First-principles data

* Ta₂MnPd₉ (space group I4/mmm), -2.4% uniaxial strain along [100]: r²SCAN+rVV10 (remark: not the ground state) magnetization M 0.42 Bohr magnetons per atom
* Pt₅GaAs (space group P4/mmm), +3% shear strain between [100] and [001]: DFT-r2SCAN mean nearest-neighbour distance 2.575 angstrom, shortest As nearest-neighbour distance 2.492 angstrom, largest As–ligand distance in the first coordination shell 2.580 angstrom
* LiIr₂AgO₆ (space group R3): mBEEF DOS within ~0.2 eV of EF 0.586 states/eV per atom
* Hg₃Zn₃SSe₅ (space group P3m1): MACE-MPA-0 (machine-learned potential) atomic volume 26.6 Å³ per atom
* SrCuGe3 (space group I4mm): DFT-r2SCAN formation energy -0.34 eV/atom
* CsIBr (space group C2/m), C2/m order with 50% unlike pairs: DFT-HSE06 crystal density 3.529 g/cm3, mean nearest-neighbour distance 3.177 angstrom
* orthorhombic potassium niobate, +3% shear strain between [001] and [100]: DFT-PBEsol E_strained − E_unstrained 2.908 meV per atom, stress in shear 2.508 GPa
* CoNi₄Al₅ (space group P3m1), at 2 GPa: SOGGA DOS within ~0.2 eV of EF 0.694 states/eV per atom, spin polarization P close to the Fermi level -21.72 %, highest spin magnetic moment among all atomic sites 1.079 μ_B
* In₄AlP₃Sb₂ (space group I4̄m2): DFT-PBEsol atomic volume 27.9 Å³ per atom
* SrAg2Ga3 (space group P6/mmm): DFT-PBEsol formation energy -0.31 eV/atom
* CaYSeS (space group R3m): DFT-HSE06 calculated bandgap energy 0.00 eV
* TiPdAu (space group I4mm): SevenNet-l3i5 (machine-learned potential) min. optical phonon freq. at Γ (imag. as negative) 121.2 cm⁻¹
* AgCu₂Sb₄ (space group R3̄m): PET-OMat-S (machine-learned potential) (remark: without LO-TO splitting) highest-frequency Γ mode without LO–TO splitting 147 cm⁻¹
* La₂Mg₆SiGe (space group Amm2): DFT-HSE06 DOS within ~0.2 eV of EF 0.365 states/eV per atom
* Hf₄MnFe₃ (space group P4/mmm), at 2 GPa: optPBE-vdW DOS within ~0.2 eV of EF 0.592 states/eV per atom, highest spin magnetic moment among all atomic sites 0.001 μ_B
* θ-tantalum nitride, -3.6% biaxial strain in the (10-10) plane: DFT-r2SCAN atomic volume 10.2 Å³ per atom; vs experiment: unstrained TaN (P-6m2): volume = 10.78 Å³/atom (diffraction)
* InF (indium monofluoride), 2D form: DFT (LDA) E_vac − E_CBM 3.11 eV
* LaTaO₄ (lanthanum tantalate) (space group Pbca), +2.4% biaxial strain in the (001) plane: DFT-r2SCAN atomic volume 14.2 Å³ per atom; vs experiment: unstrained LaTaO4 (Pbca): volume = 13.66 Å³/atom (diffraction)
* Hf₂ZrTiO₈ (space group C2/m): DFT-HSE06 shortest Ti nearest-neighbour distance 1.965 angstrom, largest Ti–ligand distance in the first coordination shell 2.005 angstrom
* Sr₄AsBr₅ (space group C2/m): DFT-PBEsol bulk modulus 17 GPa
* Zr₃PtS₆Se₂ (space group P3m1), -3% biaxial strain in the (0001) plane: rev-vdW-DF2 atomic volume 21.7 Å³ per atom
* KNaSr₂Cl₆ (space group R3), +0.75% uniaxial strain along [11-20]: HSEsol calculated lowest direct band-gap energy E_dir 6.506 eV
* Ag₈Ge (space group I4/mmm): PET-MAD-S 1.6 (machine-learned potential) min. optical phonon freq. at Γ (imag. as negative) 75.44 cm⁻¹
* V₂Sn₃Se₁₀ (space group P3̄m1), at 4 GPa: PBEsol+DMFT calculated bandgap energy 0.00 eV